Task: estimate the DFT-r2SCAN result for the copper manganese hafnium fluoride CuMnHf2F11 in C2/m.
Answer: largest on-site spin moment 4.650 Bohr magnetons

Task: estimate the DFT-r2SCAN result for olivine lithium iron(II) phosphate (remark: not the ground state).
Answer: largest on-site spin moment 3.663 Bohr magnetons
When it is measured, the ordered moment is 3.93 μB (olivine, single crystal, for Fe, 10 K, single-crystal neutron diffraction).

Task: estimate the DFT-PBE result for the chromium manganese boride Cr12Mn11B6 in Fm-3m.
Answer: largest on-site spin moment 2.290 Bohr magnetons

Q: What does DFT-PBEsol give for double perovskite Ba2YbRuO6 (remark: doubtful: the smearing may have much effect on the result; 4f moments left out)?
A: The largest on-site spin moment is 1.849 Bohr magnetons.
Experiment gives it an ordered moment of 2.57 μB (for Ru, 10 K, neutron powder diffraction).

Task: estimate the PBE+U result for the zinc iron gallium oxide Zn4FeGaO7 in P63/mmc.
Answer: largest on-site spin moment 4.320 Bohr magnetons

Task: estimate the PBE+U result for the lithium manganese iron oxide Li14MnFeO9 in P1.
Answer: largest on-site spin moment 4.460 Bohr magnetons

Q: What does DFT-HSE06 give for HfVSe4 in Cmmm (+1% uniaxial strain along [100])?
A: The largest on-site spin moment is 1.788 Bohr magnetons.

Task: estimate the DFT (LDA) result for the potassium thallium chromium fluoride KTlCr2F6 in Fm-3m (+1% equibiaxial strain in (001)).
Answer: largest on-site spin moment 3.144 Bohr magnetons

Task: estimate the PBE+U result for spinel cobalt ferrite in Fd-3m.
Answer: largest on-site spin moment 4.280 Bohr magnetons

Q: What does DFT-PBE give for the lutetium vanadium carbide Lu3V3C5 in P63/mmc?
A: The largest on-site spin moment is 0.010 Bohr magnetons.

Q: What does DFT-r2SCAN give for the silver cobalt zirconium fluoride AgCoZr2F11 in P-1?
A: The largest on-site spin moment is 2.800 Bohr magnetons.

Task: estimate the WC result for Co3 F8 Li4 O1 in Cm ((100) biaxial strain, ε_∥ = +2%, ε_⊥ = 0).
Answer: largest on-site spin moment 2.678 Bohr magnetons

Task: estimate the PBE+U result for Cr1 Cu1 F2 O2 in P21/m.
Answer: largest on-site spin moment 2.240 Bohr magnetons

Q: What does WC give for α-manganous sulfate (ferromagnetic (001) planes stacked antiferromagnetically)?
A: The largest on-site spin moment is 4.406 Bohr magnetons.
Experiment gives MnSO4 (orthorhombic, Cmcm) an ordered moment of 4.8 μB (for Mn, 4.2 K).

Task: estimate the DFT-r2SCAN result for the strontium vanadium oxide SrV3O6 in R3m.
Answer: largest on-site spin moment 1.650 Bohr magnetons

Task: estimate the DFT-PBEsol result for Cu2CoSnSe4 (copper cobalt tin selenide) in C2 (+1% equibiaxial strain in (001)).
Answer: largest on-site spin moment 2.029 Bohr magnetons